Formula, Space group, Case, Functional, Remark, Volume [Å³/atom], measured
TiCoSi, "P-62m, #189", -, PET-OMat-S (machine-learned potential), -, 13, -
MnInGaTe4, I-4, -, PET-OMat-S (machine-learned potential), not the ground state, 34, -
α-GeTe, R3m, -0.5% uniaxial strain along [1-100], DFT-LDA, -, 26, unstrained GeTe (Fm-3m): volume 27.27 Å³/atom (diffraction)
Pb4CdSTe4, "R3m, #160", -, DFT (r2SCAN), -, 32, -
WMoSi4, "P4/nmm, #129", -, DFT (PBEsol), -, 13, -
K2MgGeCl6, "R-3, #148", -, r2SCAN+SOC, -, 26, -
Fe2SiGe, "P4/mmm, #123", -, rVV10, -, 12, -
Co2NiAl, "P4/mmm, #123", -, MEAM (force field), -, 12, -
TiRuCN, "I-4m2, #119", -, SCAN, -, 10, -
BaPtAuIn, "R3m, #160", -, SevenNet-l3i5 (machine-learned potential), -, 28, -
Al2SeS, "P3m1, #156", -, r2SCAN+D3(BJ)-ATM, -, 23, -
fluorite-type SrCl2, "Fm-3m, #225", "(111) biaxial strain, ε = -1.2%", DFT (PBEsol), -, 27, unstrained SrCl2 (Fm-3m): volume 28.23 Å³/atom (diffraction)
AgSn2Br5, C2/c, -, DFT (PBEsol), -, 28, -
Heusler MnCo2Sb, -, -, DFT (r2SCAN), -, 13, -
Rb6ICl5, P-62m, -, PET-OMAD-S (machine-learned potential), -, 37, -
In4BSb5, "Imm2, #44", -, DFT (r2SCAN), -, 31, -